First-principles data

Crystal	Space group	Case	Functional	Remark	Result	expt.
BaHfO₆PbZr	Pmmm	-	MACE-MPA-0+D3(BJ) (machine-learned potential)	-	V/N 14.7 Å³ per atom	-
Sr2EuAu8Sn3	Pnnm	-	PBE+U	-	total magnetic moment per atom 0.50 μ_B/atom	-
otavite (cadmium(II) carbonate)	R-3c	-	MACE-MPA-0 (machine-learned potential)	-	V/N 12.0 Å³ per atom	volume 11.39 Å³/atom (diffraction)
Pb2HfTiO6	P4/mmm	-	DFT (PBEsol)	doubtful	CBM effective mass 0.75 m_0	-
α′-CoFe	-	at a pressure of 4.5 GPa	DFT (PBE)	without LO-TO splitting	highest optical phonon frequency at Γ 264 1/cm	-
AsSe₄V	P-6m2	-	r2SCAN+rVV10	-	electron spin polarization in an energy window around E_F 9.89 %; max. atomic spin moment m_s 1.079 Bohr magnetons	-
Ba₃O₉Ti₂Zr	Pmm2	at a pressure of 10 GPa	r2SCAN meta-GGA	doubtful	hole eff. mass (directional harmonic avg.) 1.258 m_0	-
ordered W₀.₅Mo₀.₅N	Pmm2	uniaxial strain ε = +1.5% along [010]	DFT (PBEsol)	without LO-TO splitting	highest optical phonon frequency at Γ 584 1/cm	-
RbLiTa2O6	R32	-	vdW-DF-cx	-	computed direct gap E_g,dir 2.365 eV	-
wurtzite cuprous chloride	-	-	PW91	-	lowest ω_opt(Γ) (< 0 if imaginary) 46.13 1/cm	-
2H-SSeW	-	(0001) in-plane biaxial strain of +1%	PBE+D3(BJ)	-	cell length a 3.247 Å; c 12.39 Å; crystallographic density D_x 8.652 g/cm³; mean nearest-neighbour distance 2.458 Å; shortest S–neighbor distance in the first coordination shell 2.419 Å; longest S–neighbour distance in the first coordination sphere 2.419 Å	-
As₂AuMn₂Ni	R3m	-	LAK	-	total magnetic moment per atom 1.51 μ_B/atom	-
ordered Cd₀.₅Zn₀.₅Se₀.₅Te₀.₅	R3m	-	DFT-LDA	-	V/N 26.9 Å³ per atom	-
CrCsNb₂O₇	Pmc2₁	-	PBE+U	-	cell length a 11.34 Å; lattice constant b 5.231 Å; c 5.469 Å	-
AgAl₃Cu	Cm	-	EAM (force field)	doubtful: it relaxed to a cell whose proportions differ from the given one's by over 8%	B_0 113 GPa	-
beta-cristobalite silicon dioxide	Fd-3m	(110) in-plane biaxial strain of +1%	PET-OMAD-S+D3(BJ) (machine-learned potential)	-	V/N 17.2 Å³ per atom	unstrained SiO2 (Fd-3m): volume 15.04 Å³/atom (diffraction)
phenacite-type germanium(IV) nitride	-	initially P63/m	r2SCAN meta-GGA	doubtful: it includes the strain energy of another functional's geometry	E_form -0.14 eV/atom	Ge3N4 (phase not stated): formation enthalpy -15.7 kcal/mol (298 K)
CFeO₂Sr	P4/mmm	-	PET-OMat-S (machine-learned potential)	-	V/N 12.6 Å³ per atom	-
face-centered cubic niobium metal	-	-	r2SCAN meta-GGA	-	V/N 18.7 Å³ per atom	Nb (Im-3m): volume 17.98 Å³/atom (diffraction)
fcc copper	-	-	r2SCAN meta-GGA	-	B_0 162 GPa	bulk modulus 137.1 GPa (300 K, ultrasonic pulse-echo)
ordered Ge₁.₅Si₁.₅N₄	C2	-	PBEsol+D3(BJ)	-	CBM effective mass 0.37 m_0	-
CoNiSi2	Pmn21	-	DFT (PBE)	-	density of states N(E) averaged over approximately E_F ± 0.2 eV 0.357 states/eV per atom	-
BaO₆PbZr₂	P4/mmm	-	HSE06@PBE	-	computed direct gap E_g,dir 4.864 eV	-
Fe₅Si₃	P6₃/mcm	-	r2SCAN+rVV10	-	total magnetic moment per atom 1.16 μ_B/atom	saturation moment per atom 0.606 μB (D8_8 (Mn5Si3 type), 0 K)